Calculations on monoclinic PSeCl (P2$_{1}$/m) with rVV10 (remark: without LO-TO splitting) yield a top zone-centre optical mode of 357 cm-1.
Experimentally, unstrained ZrO2 (tetragonal, P42/nmc) has a highest zone-centre phonon of 648 cm⁻¹ (powder, Raman spectroscopy). Calculations on t-ZrO$_{2}$ (applied [100]–[001] shear of +3%) with GGA-PBEsol (remark: without LO-TO splitting) yield a top zone-centre optical mode of 640 cm-1.
With r²SCAN, we obtain for BaSrPdGa (R3m) (remark: without LO-TO splitting) a top zone-centre optical mode of 172 cm-1.
Calculations on Zr3TiBi2P2 (P3m1) with r²SCAN (remark: without LO-TO splitting) yield a top zone-centre optical mode of 376 cm-1.
As measured, Si (P63/mmc) has a highest zone-centre phonon of 516 cm⁻¹ (4-layer polytype, powder, Raman at room temperature). With LDA, we obtain for lonsdaleite Si (remark: without LO-TO splitting) a top zone-centre optical mode of 506 cm-1.
With r²SCAN, we obtain for BaIr2Co (R3m) (remark: without LO-TO splitting) a top zone-centre optical mode of 236 cm-1.
Calculations on monoclinic Sb₂SSeTe (P2₁/m) with MACE-MPA-0+D3(BJ) (machine-learned potential) (remark: without LO-TO splitting) yield a top zone-centre optical mode of 234 cm-1.
With r2SCAN+rVV10, we obtain for trigonal Zr$_{2}$SnPtS$_{8}$ (P3m1) (remark: without LO-TO splitting) a top zone-centre optical mode of 365 cm-1.
With r²SCAN, we obtain for GaSeS (Pmna) (remark: without LO-TO splitting) a top zone-centre optical mode of 411 cm-1.
With r²SCAN, we obtain for orthorhombic MnPd$_{2}$PtO$_{6}$ (Cmmm) (biaxially strained by +1.5% in the (001) plane) (remark: without LO-TO splitting) a top zone-centre optical mode of 710 cm-1.
Calculations on tetragonal NbZn$_{2}$Ga (P4/mmm) with GGA-PBEsol (remark: without LO-TO splitting) yield a top zone-centre optical mode of 254 cm-1.
Calculations on Ca3AuN (Pm-3m) (+2.4% uniaxial strain along [001], other dimensions held) with GGA-PBEsol (remark: without LO-TO splitting) yield a top zone-centre optical mode of 331 cm-1.
With optPBE-vdW, we obtain for cubic LiTiRuP (F$\bar{4}$3m) (remark: without LO-TO splitting) a top zone-centre optical mode of 438 cm-1.
Calculations on orthorhombic Ti₂CuB₂ (titanium copper boride) (Cmmm) with PET-OMAD-S (machine-learned potential) (remark: without LO-TO splitting) yield a top zone-centre optical mode of 833 cm-1.
With HSE06+D3(BJ), we obtain for ZrSn2S3Se3 (P3m1) (remark: without LO-TO splitting) a top zone-centre optical mode of 348 cm-1.
With r²SCAN, we obtain for cubic Bi$_{3}$FeO (Pm$\bar{3}$m) (fixed Bi$_{3}$GaO cell) (remark: doubtful; without LO-TO splitting) a top zone-centre optical mode of 116 cm-1.